Task: estimate the PBEsol result for HfFeGa<sub>5</sub> (P4/mmm, no. 123).
Answer: volume 15.5 Å³ per atom

Q: What does r²SCAN give for tetragonal Li₂RaPbSe₄ (I-42m, #121)?
A: The volume is 29.0 Å³ per atom.

Task: estimate the HSEsol+SOC result for BaCaIr<sub>2</sub>Ge<sub>6</sub> (Amm2, no. 38) (at a pressure of 3 GPa).
Answer: volume 19.2 Å³ per atom

Q: What does PBEsol give for Hf<sub>4</sub>Al<sub>2</sub>Si<sub>3</sub>Ge (Cm, no. 8)?
A: The volume is 16.7 Å³ per atom.

Task: estimate the PBEsol result for Cd2HfSnO6 (R3) (+3% biaxial strain in the (0001) plane).
Answer: volume 12.8 Å³ per atom

Q: What does r²SCAN give for Ga<sub>3</sub>Al<sub>2</sub>N<sub>4</sub>P (Cm, no. 8) ((010) in-plane biaxial strain of -2%)?
A: The volume is 12.0 Å³ per atom.

Q: What does PBEsol give for CdZn3Se2Te2 (Pm)?
A: The volume is 26.5 Å³ per atom.

Task: estimate the OFR2 result for Ba<sub>2</sub>ErPO<sub>6</sub> (Fm-3m, no. 225) (uniaxial [110] strain of +1.6%).
Answer: volume 12.8 Å³ per atom

Q: What does HSE12 give for cobalt disilicide (CoSi<sub>2</sub>) (I4/mcm, no. 140)?
A: The volume is 11.6 Å³ per atom.
In experiments on CoSi2 (Fm-3m), the volume is 12.87 Å³/atom (diffraction).

Q: What does HSE03 give for HfTi<sub>2</sub>N (Cmmm, no. 65)?
A: The volume is 14.8 Å³ per atom.

Q: What does PET-OMat-S (machine-learned potential) give for RuNi<sub>3</sub>Ge<sub>2</sub> (P4mm, no. 99)?
A: The volume is 12.9 Å³ per atom.

Task: estimate the r2SCAN+SOC result for Ca<sub>3</sub>Ag<sub>2</sub>Ge (P4/mmm, no. 123).
Answer: volume 24.4 Å³ per atom